DFT results

Ti4SiN2 (Cmcm) by DFT-r2SCAN -> r2SCAN resistivity of a square wire of width 8 nm at room temperature, including any spin-orbit correction 37.1 μΩ-cm, electron Drude lifetime τ_D at room temperature from r2SCAN, with spin–orbit correction if any 11.2 fs, r2SCAN Ziman electron-phonon resistivity at 77 K, SOC-corrected where applicable 3.74 μΩ-cm, plasma frequency (r2SCAN, with any SOC correction) 3.04 eV, temperature coefficient of the phonon-limited resistivity at room temperature (r2SCAN, with any spin-orbit correction) 0.433 % per K, resistivity anisotropy ρ_max/ρ_min 3.40
barium gallium oxide BaGa4O7 (C2/c) by DFT-HSE06 -> average volume per atom 15.1 Å^3/atom
BaZnOSe (Cmcm) by DFT-HSE06 -> calculated E_g (direct) 3.01 eV
Sc3As2S (Immm) by DFT-r2SCAN -> degree of current spin polarization (negative when minority-spin dominated) 0.00 %, ω_p,min over all directions 3.83 eV, intraband plasma frequency maximised over crystal directions 4.37 eV, ρλ product 19.8 10⁻¹⁶ Ω m², (ρλ)_min (best transport axis) 18.1 10⁻¹⁶ Ω m², highest ρλ among the transport axes 22.8 10⁻¹⁶ Ω m²
Cu2BeGeSe4 (I-42m) by DFT-HSE06 -> calculated E_g (direct) 0.88 eV, calculated electronic band gap E_g with SOC included 0.75 eV, density ρ 5.33 g/cm³, formation energy ΔE_cp relative to the most competing phases 24 meV atom⁻¹
Sr3Ge2O7 (I4/mmm) by DFT-HSE06 -> calculated VBM–CBM gap 3.38 eV
NaBa6 intermetallic (P-1) by DFT-r2SCAN (remark: the magnetic order is undecided) -> magnetic moment 0.10 μB per atom
bcc Fe (Im-3m) by r²SCAN+rVV10 -> largest local moment 2.80 Bohr magnetons, magnetisation μ_0M 2.64 T, spin polarization ratio at the Fermi energy (absolute value) 65 %, E(lowest non-FM order) − E(FM) 363 meV per magnetic atom [expt.: ordered moment 2.2 μB (for Fe, neutron scattering), saturation magnetisation 2.15 T (purified)]
strontium tin nitride Sr4SnN4 (P21/c) by DFT-r2SCAN -> r2SCAN electronic dielectric constant 6.02
Pd(HF2)F4 (C2/c) by DFT-r2SCAN -> B_0 15 GPa
titanium niobium carbide TiNb2C3 (C2/m) by DFT-PBEsol -> average volume per atom 10.7 Å^3/atom
potassium lithium zinc oxide KLiZnO2 (C2/m) by strained cells' stresses (r²SCAN) -> longitudinal elastic modulus (AMSET input) 116 GPa
CrRu3 intermetallic (P63/mmc) by DFT-PBEsol -> average volume per atom 12.9 Å^3/atom
yttrium tin telluride Y10Sn3Te3 (P-62m) by r²SCAN+rVV10 -> ΔE_f -1.02 eV/atom
Mg2ZnO3 (Immm) by DD-r²SCANH with spin-orbit coupling -> calculated VBM–CBM gap 6.34 eV
tetragonal hafnium dioxide by a fit to the RPA's screening (on r²SCAN's bands) -> screening parameter μ 1.52 Å⁻¹
Al2AsP (P-4m2) by ensemble Monte Carlo (on r²SCAN's valleys corrected by HSE06) -> drift velocity of electrons in an electric field of 100 kV/cm 1.56 10⁷ cm/s
tantalum niobium carbide Ta3NbC2 (P3m1) by DFT-r2SCAN -> B_0 263 GPa
CuAu-type NiPt(1 0 1) surface by DFT-r2SCAN -> surface energy γ 1.77 J/m2
D019 Ti3In (P63/mmc) by DFT-PBEsol -> rigidity modulus 47 GPa, Young modulus 124 GPa
rutile titania by a symmetry test for piezoelectricity -> max. harvester FoM e31,f²/ε 0.0 GPa, hydrostatic piezoelectric strain constant 0.0 pC/N, largest shear component of the piezoelectric tensor d_ij 0.0 pC/N, k²_max (thickness-shear mode) 0.0 %
Hf3MnIr2 intermetallic (P-3m1) by DFT-r2SCAN -> magnetic moment 0.00 μB per atom
Y4Zr3O12 (P-1), gap: HSE06, wavelength: 589, thickness: 500 by an independent-particle absorption spectrum (r²SCAN, shifted to HSE06's gap) -> calculated absorption onset relative to the band gap 0.18 eV, n(589 nm) 2.02, optical anisotropy Δn (589 nm) 0.047
CaTa2O6 (Pnma) by r²SCANh -> calculated VBM–CBM gap 4.95 eV [expt.: CaTa2O6 (phase not stated): band gap 4.0 eV]